Crystal & Space group & Case & experiment & Functional & Result \\
\hline
rocksaline MgMoN2 & - & at 3 GPa & MgMoN2 (P63/mmc) at ambient pressure: a = 2.911, c = 10.55 Å (powder XRD) & DFT (r2SCAN) & a-axis lattice constant 2.901 Å; unit-cell edge length c 10.48 Å; crystallographic density Dx 6.449 g/cc; mean distance to the closest neighbouring atom 2.120 Å; minimum distance from Mo to its nearest neighbors 2.114 Å; maximum first-shell bond length around molybdenum 2.114 Å \\
Co4CuAgAl2 & Cmmm & - & - & DFT (r2SCAN) & a-axis lattice constant 5.271 Å; unit-cell edge length c 5.328 Å; crystallographic density Dx 7.585 g/cc; mean distance to the closest neighbouring atom 2.559 Å; minimum distance from Al to its nearest neighbors 2.560 Å; maximum first-shell bond length around aluminum 2.664 Å \\
PdNiIn2 & Fm-3m & - & - & DFT (r2SCAN) & a-axis lattice constant 6.408 Å; crystallographic density Dx 9.965 g/cc; mean distance to the closest neighbouring atom 2.775 Å \\
TaH & Cccm & - & TaH (phase not stated): density 15.1 g/cm³ (given as specific gravity) & DFT (r2SCAN) & a-axis lattice constant 3.500 Å; lattice parameter b 4.789 Å; unit-cell edge length c 4.865 Å; crystallographic density Dx 14.82 g/cc; mean distance to the closest neighbouring atom 1.918 Å \\
tetragonal Fe2PtPd & No. 123 & +0.8% biaxial strain in the (001) plane & - & DFT (r2SCAN) & a-axis lattice constant 3.887 Å; unit-cell edge length c 3.680 Å; crystallographic density Dx 12.34 g/cc; mean distance to the closest neighbouring atom 2.677 Å; minimum distance from Fe to its nearest neighbors 2.677 Å; maximum first-shell bond length around iron 2.749 Å \\
rhombohedral ordered Mg0.4Cd0.6S0.8Se0.2 & No. 160 & -0.75% biaxial strain in the (10-10) plane & - & hybrid DFT (HSE06) & a-axis lattice constant 4.152 Å; unit-cell edge length c 50.33 Å; crystallographic density Dx 3.963 g/cc; mean distance to the closest neighbouring atom 2.505 Å; minimum distance from S to its nearest neighbors 2.441 Å; maximum first-shell bond length around sulfur 2.545 Å \\
Ga4AlBN6 & R3 & -1% uniaxial strain along [0001] & - & DFT (r2SCAN) & a-axis lattice constant 5.325 Å; unit-cell edge length c 14.81 Å; crystallographic density Dx 5.489 g/cc; mean distance to the closest neighbouring atom 1.777 Å; minimum distance from B to its nearest neighbors 1.643 Å; maximum first-shell bond length around boron 1.646 Å \\
HgZn2CdSSe3 & Cm & -0.75% biaxial strain in the (001) plane & - & hybrid DFT (HSE06) & a-axis lattice constant 13.66 Å; lattice parameter b 4.085 Å; unit-cell edge length c 7.251 Å; crystallographic density Dx 5.929 g/cc; mean distance to the closest neighbouring atom 2.467 Å; minimum distance from Zn to its nearest neighbors 2.399 Å \\
tetragonal HfNi2Si2 & No. 139 & at 20 GPa & - & DFT (r2SCAN) & a-axis lattice constant 3.599 Å; unit-cell edge length c 9.435 Å; crystallographic density Dx 9.566 g/cc; mean distance to the closest neighbouring atom 2.307 Å; minimum distance from Hf to its nearest neighbors 2.777 Å; maximum first-shell bond length around hafnium 2.967 Å \\
triclinic ordered In0.5Al0.25Ga0.25Se & No. 1 & - & - & DFT (PBEsol) & a-axis lattice constant 6.165 Å; lattice parameter b 6.279 Å; unit-cell edge length c 6.842 Å; crystallographic density Dx 5.172 g/cc; mean distance to the closest neighbouring atom 2.566 Å; minimum distance from Ga to its nearest neighbors 2.423 Å \\
Nb2Fe & I4/mcm & - & - & DFT (r2SCAN) & a-axis lattice constant 5.999 Å; unit-cell edge length c 5.183 Å; crystallographic density Dx 8.605 g/cc; mean distance to the closest neighbouring atom 2.590 Å \\
IrIn2 & C2/m & +1.5% biaxial strain in the (001) plane & - & DFT (r2SCAN) & a-axis lattice constant 9.740 Å; lattice parameter b 3.887 Å; unit-cell edge length c 7.373 Å; crystallographic density Dx 11.40 g/cc; mean distance to the closest neighbouring atom 2.737 Å; minimum distance from In to its nearest neighbors 2.742 Å \\
orthorhombic ordered Ba0.5Sr0.5SbO2Cl & No. 38 & - & - & hybrid DFT (HSE06) & a-axis lattice constant 5.479 Å; lattice parameter b 5.761 Å; unit-cell edge length c 12.73 Å; crystallographic density Dx 4.986 g/cc; mean distance to the closest neighbouring atom 2.398 Å \\
hexagonal ordered TaW0.5Mo0.5P2 & No. 187 & - & - & DFT (r2SCAN) & a-axis lattice constant 3.274 Å; unit-cell edge length c 13.00 Å; crystallographic density Dx 10.54 g/cc; mean distance to the closest neighbouring atom 2.479 Å \\
monoclinic Ge2BiSbTe5 & No. 8 & - & - & DFT (r2SCAN) & a-axis lattice constant 13.72 Å; lattice parameter b 6.132 Å; unit-cell edge length c 9.688 Å; crystallographic density Dx 6.283 g/cc; mean distance to the closest neighbouring atom 2.815 Å; β angle of the conventional unit cell 133.7 degrees \\
monoclinic KGaSe2 & No. 15 & +2.4% biaxial strain in the (001) plane & - & DFT (r2SCAN) & a-axis lattice constant 8.642 Å; lattice parameter b 10.97 Å; unit-cell edge length c 6.289 Å; crystallographic density Dx 3.512 g/cc; mean distance to the closest neighbouring atom 2.647 Å; minimum distance from K to its nearest neighbors 3.312 Å \\
L12 TiAl3 & - & - & a = 4.001 Å (metastable L1_2, AuCu3 type, made by mechanical alloying); TiAl3 (I4/mmm): density 3.4 g/cm³ & DFT (r2SCAN) & a-axis lattice constant 3.956 Å; crystallographic density Dx 3.455 g/cc; mean distance to the closest neighbouring atom 2.797 Å \\
InAl3N4 & Pm & +1% biaxial strain in the (010) plane & - & DFT (r2SCAN) & a-axis lattice constant 5.241 Å; lattice parameter b 3.176 Å; unit-cell edge length c 5.647 Å; crystallographic density Dx 4.449 g/cc; mean distance to the closest neighbouring atom 1.920 Å; minimum distance from N to its nearest neighbors 1.844 Å \\
tetragonal Au2Cu2SnSb & No. 107 & -2% biaxial strain in the (001) plane & - & DFT (r2SCAN) & a-axis lattice constant 4.126 Å; unit-cell edge length c 12.83 Å; crystallographic density Dx 11.57 g/cc; mean distance to the closest neighbouring atom 2.702 Å; minimum distance from Sb to its nearest neighbors 2.816 Å; maximum first-shell bond length around antimony 2.925 Å \\
tetragonal YTaAs & No. 139 & - & - & DFT (r2SCAN) & a-axis lattice constant 3.994 Å; unit-cell edge length c 15.36 Å; crystallographic density Dx 9.349 g/cc; mean distance to the closest neighbouring atom 2.831 Å; mean nearest-neighbour (NN) distance of tantalum for a coordination number of 8 2.805 Å \\
monoclinic ordered TiPtS1.5Se2.5 & No. 6 & +2.25% uniaxial strain along [001] & - & rVV10 & a-axis lattice constant 6.283 Å; lattice parameter b 3.628 Å; unit-cell edge length c 11.48 Å; crystallographic density Dx 6.198 g/cc; mean distance to the closest neighbouring atom 2.500 Å; minimum distance from S to its nearest neighbors 2.445 Å \\
orthorhombic ordered In0.75Al0.25P0.75Sb0.25 & No. 25 & - & - & hybrid DFT (HSE06) & a-axis lattice constant 4.226 Å; lattice parameter b 8.379 Å; unit-cell edge length c 5.967 Å; crystallographic density Dx 4.607 g/cc; mean distance to the closest neighbouring atom 2.499 Å; minimum distance from In to its nearest neighbors 2.535 Å \\
tetragonal HfS & No. 109 & - & - & DFT (r2SCAN) & a-axis lattice constant 3.399 Å; unit-cell edge length c 11.85 Å; crystallographic density Dx 10.22 g/cc; mean distance to the closest neighbouring atom 2.599 Å \\
tetragonal ordered Ba0.5Ca0.5InAlTe4 & No. 89 & -2% biaxial strain in the (001) plane & - & DFT (r2SCAN) & a-axis lattice constant 8.281 Å; unit-cell edge length c 7.104 Å; crystallographic density Dx 5.051 g/cc; mean distance to the closest neighbouring atom 2.788 Å; minimum distance from In to its nearest neighbors 2.812 Å; maximum first-shell bond length around indium 2.812 Å \\
SiGe & P3m1 & - & - & hybrid DFT (HSE06) & a-axis lattice constant 3.919 Å; unit-cell edge length c 16.07 Å; crystallographic density Dx 3.913 g/cc; mean distance to the closest neighbouring atom 2.401 Å; minimum distance from Ge to its nearest neighbors 2.401 Å; maximum first-shell bond length around germanium 2.418 Å \\
monoclinic ordered In0.5Ga0.5As0.25P0.5Sb0.25 & No. 3 & at 1.5 GPa & - & DFT (r2SCAN) & a-axis lattice constant 5.832 Å; lattice parameter b 5.890 Å; unit-cell edge length c 5.845 Å; crystallographic density Dx 5.191 g/cc; mean distance to the closest neighbouring atom 2.473 Å; minimum distance from As to its nearest neighbors 2.481 Å \\
CaLaAgCu & F-43m & - & - & DFT (r2SCAN) & a-axis lattice constant 7.351 Å; crystallographic density Dx 5.858 g/cc; mean distance to the closest neighbouring atom 3.183 Å \\
tetragonal NbCoGa2 & No. 123 & - & - & DFT (r2SCAN) & a-axis lattice constant 2.893 Å; unit-cell edge length c 6.670 Å; crystallographic density Dx 8.662 g/cc; mean distance to the closest neighbouring atom 2.559 Å; minimum distance from Nb to its nearest neighbors 2.829 Å; maximum first-shell bond length around niobium 2.893 Å \\
tetragonal Hf2GeN4 & No. 122 & +2.4% uniaxial strain along [001] & - & DFT (r2SCAN) & a-axis lattice constant 7.299 Å; unit-cell edge length c 6.780 Å; crystallographic density Dx 8.931 g/cc; mean distance to the closest neighbouring atom 1.918 Å; minimum distance from N to its nearest neighbors 1.857 Å; maximum first-shell bond length around nitrogen 2.167 Å \\
cubic ZnAg3 & No. 221 & - & - & DFT (r2SCAN) & a-axis lattice constant 4.041 Å; crystallographic density Dx 9.792 g/cc; mean distance to the closest neighbouring atom 2.857 Å \\
tetragonal CaMg2Ag2 & No. 139 & - & - & DFT (r2SCAN) & a-axis lattice constant 4.303 Å; unit-cell edge length c 12.56 Å; crystallographic density Dx 4.347 g/cc; mean distance to the closest neighbouring atom 2.868 Å; minimum distance from Ag to its nearest neighbors 2.708 Å; maximum first-shell bond length around silver 2.797 Å \\
tetragonal CaZn2GaAl & No. 119 & - & - & DFT (r2SCAN) & a-axis lattice constant 4.082 Å; unit-cell edge length c 11.26 Å; crystallographic density Dx 4.734 g/cc; mean distance to the closest neighbouring atom 2.642 Å \\